First-principles data

Rb2LiGaF6(1 1 1) surface (Fm-3m) was studied in HSE06, as a correction to r2SCAN, where its IP (HSE06, most stable facet) equals 8.54 eV and its HSE06 electron affinity equals -0.31 eV.
The (10-11) surface of LaNi2Rh3 (P6/mmm) (no spin) was studied in r2SCAN, where its surface formation energy equals 2.04 J m-2.
Zr4PdGa(1 0 0) surface (P4/mcc) was studied in r2SCAN, where its surface formation energy equals 1.84 J m-2.
Te2O5 (P21) was studied in r2SCAN, where its volume per atom equals 14.2 Å^3/atom. In experiments on it, the volume is 13.85 Å³/atom (diffraction).
Li2Mn3I8 (R-3m) was studied in r2SCAN+rVV10, where its ΔH_f equals -0.98 eV per atom.
KLa2CuSe4 (Cmcm) was studied in HSE06, where its calculated band-gap energy equals 1.80 eV.
Within r2SCAN, CaAl2As2O7(10-11) surface (R32) is found to have a surface formation energy of 0.81 J m-2.
Within r2SCAN, Pb3(AsO4)2 (P21/c) is found to have a K_0 of 48 GPa.
Within the RPA on formation and cohesion (on r2SCAN's orbitals), MAX-phase Ta2GaC is found to have a formation energy E_f at the RPA level of -0.61 eV per atom and a RPA cohesive energy of 7.10 eV per atom.
NbTe3(1 0 -2) surface (P21/m) was studied in r2SCAN+rVV10, where its work function Φ equals 4.73 eV.
Within HSE06, Pb2Ti3O8 (C2/m) is found to have a calculated min. direct gap of 3.10 eV.
Within r2SCAN, NdPd3Si2 (C2/m) is found to have a density of 8.36 g/cc, an energy relative to the most stable decomposition products of 12 meV per atom and a DOS at the Fermi level of 0.41 per eV per atom.